Computed values

FeSi-type OsSi [P2$_1$3] was studied in TM, where its V/N equals 13 Å3/atom. In the lab, it shows a volume of 13.22 Å³/atom (diffraction).

Within r2SCAN+D3(BJ), Ba$_5$O$_4$ [I4/m] is found to have a N(E) within ~0.2 eV of E$_F$ of 0.322 states/eV per atom.

Within GGA-PBEsol, silicon substituting for carbon in Ti$_4$C$_2$PSe [P$\bar{6}$m2] (site fraction 1/8) is found to have a N(E) within ~0.4 eV of E$_F$ of 0.434 states/eV per atom.

Within r²SCAN, a thin (110)-oriented layer of LaYRuCu (ca. 7 Å thick, outermost copper exchanged for gold) is found to have an E$_{vac}$ − E$_F$ of 3.2 eV.

the Ti$_4$WGe$_3$ (101) surface [I4/mcm] (9.0 Å thick film) was studied in PET-OMAD-S (machine-learned potential), where its surface energy γ equals 2.0 J/m2.

Sn substituting for Ga (site 1 of 5) in InGa5P2As4 [Pmm2] (1 in 10) was studied in optB88-vdW (remark: doubtful: it includes the strain energy of another functional's geometry), where its substitution energy E$_{sub}$ equals 1.4 eV.

the TlCuHfS$_3$ (110) surface [Cmcm] (7.1 Å thick film) was studied in HSE06, where its valence band maximum below the vacuum level equals 5.6 eV.

The (100) surface of Zr3N2 [Immm] (9.8 Å film) was studied in HISS (remark: doubtful: it includes the strain energy of another functional's geometry), where its surface energy γ equals 2.8 J/m2.

A thin (010)-oriented layer of Ag$_3$O$_4$ (ca. 9 Å thick, outermost oxygen exchanged for sulfur) was studied in r²SCAN, where its N(E) within ~0.2 eV of E$_F$ equals 0.347 states/eV per atom.

Fr2NaTlCl6 [Fm-3m] was studied in GGA-PBEsol, where its Poisson's ratio (Voigt–Reuss–Hill average) equals 0.273.

S substituting for Se in rock-salt YSe [Fm-3m] (1 in 27) was studied in r²SCAN, where its N(E) within ~0.4 eV of E$_F$ equals 0.449 states/eV per atom.

Within HSE06, the MgZn2-type KAg$_2$ (10$\bar{1}$0) surface (14.9 Å thick film) (remark: doubtful) is found to have an E$_{vac}$ − E$_F$ of 2.3 eV.